How well do first-principles methods describe Tm9Fe10Ge10 (Immm)?

Volume
- calculated, DFT (r2SCAN): 17.38 Å³/atom
- experiment: 17.19 Å³/atom (diffraction)